Simulation summary

DFT-r2SCAN gives a neutral Y vacancy in Y3Mn3S8 (space group R-3m) (28-atom cell, from the pure elements) (remark: not the ground state; doubtful: it includes the strain energy of another functional's geometry) a formation energy E_f of 8.52 eV. DFT-HSE06 gives a (111)-oriented MgBa₂H₆ surface (space group Fm3̄m) (slab thickness = 18.4 Å) a calculated minimum direct band gap of 3.562 eV. DFT-HSE06 gives the (110) surface of La2AgCu (space group P4/mmm) (7.9 Å film) a density of states within about 0.2 eV of the Fermi energy of 0.849 states/eV per atom. MS-B86bl gives the point defect S_Te[0] (next to 1 Cd and 3 Zn) in Zn₃CdSTe₃ (space group Pmm2) (32-atom host supercell, chemical potentials taken from the elemental phases) (remark: doubtful: it includes the strain energy of another functional's geometry) a formation energy E_f of -0.39 eV. vdW-DF3-opt2 gives a (112̄0)-oriented ZnCaGe surface (space group P6̄m2) (slab thickness = 6.3 Å) (remark: doubtful: it includes the strain energy of another functional's geometry) a γ_surf of 1.17 J/m². DFT-HSE06 gives the point defect V_Ge[0] (site 10 of 12) in ordered Sn₀.₁₂₅Ge₀.₇₅Si₀.₁₂₅ (space group Cm) (supercell size: 48 atoms) a density of states within about 0.4 eV of the Fermi energy of 0.107 states/eV per atom. DFT-PBEsol predicts that a (101̄0)-oriented InPt₄Sc₃ surface (space group R3̄m) (slab thickness = 4.0 Å) has a density of states within about 0.2 eV of the Fermi energy of 0.611 states/eV per atom. DFT-PBEsol gives the point defect V_Ce[0] in PtCeBa₂O₆ (space group Fm3̄m) (supercell size: 40 atoms) an average outward breathing displacement of the defect's nearest neighbours of 0.062 Å and a greatest distance moved by any host atom of 0.222 Å. DFT-HSE06 predicts that a (0001)-oriented Ni₇Fe₂ surface (space group P3̄1m) (slab thickness = 6.0 Å) has a largest local spin magnetic moment μ_spin of 3.295 μB. HISS gives a (001)-oriented BiLa₂Te surface (space group I4₁/amd) (slab thickness = 9.7 Å) (remark: doubtful) a density of states within about 0.2 eV of the Fermi energy of 0.333 states/eV per atom. DFT-HSE06 gives Sr substituting for Ba in Ba2ScPd4Sb3 (space group C222) (1 in 6) a density of states within about 0.4 eV of the Fermi energy of 0.421 states/eV per atom. DFT-r2SCAN predicts that ordered Sn₀.₂₅Ge₀.₇₅ (space group R3m) has a density of states within about 0.4 eV of the Fermi energy of 0.059 states/eV per atom. DFT-HSE06 gives a (110)-oriented Cr₄W₃V surface (space group P4/mmm) (slab thickness = 8.4 Å) (remark: doubtful: it includes the strain energy of another functional's geometry) a γ_surf of 3.73 J/m². DFT-HSE06 predicts that the (010) surface of Au3Sb2 (space group Ibam) (17.0 Å film) (remark: doubtful: it includes the strain energy of another functional's geometry) has a γ_surf of 0.39 J/m². RS-DDH predicts that Bi substituting for W in wolframite-type MgWO4 (space group P2/c) (1 in 8) has a calculated largest energy gap near the Fermi level of 2.913 eV, a calculated highest occupied to lowest unoccupied eigenvalue gap of 0.921 eV, a total spin magnetic moment of the cell of 1 μB and a largest local spin magnetic moment μ_spin of 0.395 μB. Experimentally, undoped MgWO4 (wolframite, monoclinic, P2/c) has a band gap of 4.06 eV. SevenNet-l3i5 (machine-learned potential) predicts that CrTiHf₃N₄ (space group Cm) has a transverse sound velocity v_t of the polycrystalline aggregate of 2.885 km/s and an elastic Debye temperature θ_D of 420.2 K. DFT-PBEsol gives the (010) surface of Ba3LaO4 (space group C2/m) (5.7 Å film) a workfunction of 2.29 eV. DFT-HSE06 gives the point defect As_Sb (next to 3 Al and 1 In) in Al₃In₄P₅Sb₂ (space group Cm) (1 of 4 replaced) a calculated largest energy gap near the Fermi level of 1.143 eV and a calculated highest occupied to lowest unoccupied eigenvalue gap of 1.143 eV. DFT-HSE06 gives a (100)-oriented AlZn₂Ti₅ surface (space group I4/mmm) (slab thickness = 4.0 Å) a density of states within about 0.2 eV of the Fermi energy of 0.689 states/eV per atom. DFT-r2SCAN predicts that ZnTi₃N (space group R3̄m) has a calculated bandgap of 0.00 eV. DFT-r2SCAN gives Hf substituting for Zr in ScZrBi (space group I4/mmm) (1 in 10) an a-axis length of 4.235 Å, a c of 16.20 Å, a ⟨d_NN⟩ (dopant site, 12-fold coordination) of 3.200 Å and a volume change per atom of -0.110 %. r2SCAN+rVV10 gives the point defect Ti_Ir[0] in IrCrTi₂ (space group P4/mmm) (supercell size: 32 atoms) (remark: doubtful: the average over energy may be far from the value at the Fermi level itself, and can even change the other way) a density of states within about 0.4 eV of the Fermi energy of 0.947 states/eV per atom. DFT-r2SCAN predicts that the point defect Bᵢ[0] in AlZn₃Zr₄ (space group P4/mmm) (supercell size: 32 atoms) has a density of states within about 0.4 eV of the Fermi energy of 0.602 states/eV per atom. DFT-HSE06 predicts that a (101̄0)-oriented NiPd₂Sc₃ surface (space group P3̄m1) (slab thickness = 3.9 Å) has a density of states within about 0.2 eV of the Fermi energy of 0.523 states/eV per atom. MACE-MPA-0 (machine-learned potential) gives Zr2TiIr2In3 (space group Amm2) a mean atomic volume of 19.5 Å³ per atom. DFT-PBEsol gives the point defect Pb_Bi (site 1 of 2) in Bi₅Ca₈S (space group I4̄) (1 of 10 replaced) a density of states within about 0.4 eV of the Fermi energy of 0.376 states/eV per atom. DFT-PBEsol gives Nb4W3Mo2 (space group P-3m1) a C33 of 353.1 GPa, a C44 of 117.3 GPa, a Poisson's ratio (Voigt–Reuss–Hill average) of 0.323, an isotropic aggregate V_P of 5.495 km/s, a transverse sound velocity v_t of the polycrystalline aggregate of 2.809 km/s and an elastic Debye temperature θ_D of 369.3 K. DFT-HSE06 predicts that a sheet of disilicon tritelluride (space group P3̄1m) (1L) (remark: doubtful: it includes the strain energy of another functional's geometry) has a formation energy per atom of 0.01 eV per atom. PET-OMat-S (machine-learned potential) predicts that InNbTi₂ (space group Cmcm) has a compression modulus of 115 GPa. r2SCAN+SOC predicts that a (010)-oriented AlPt₄Sc₂Ge surface (space group Amm2) (slab thickness = 7.0 Å) has a density of states within about 0.2 eV of the Fermi energy of 0.416 states/eV per atom. DFT-HSE06 gives ordered In₀.₅Al₀.₅Se (space group C2/c) a closest atom–atom distance of 2.398 Å. DFT-HSE06 predicts that In₃NiMg₃Ge₂ (space group P6̄2m) has a calculated bandgap of 0.00 eV.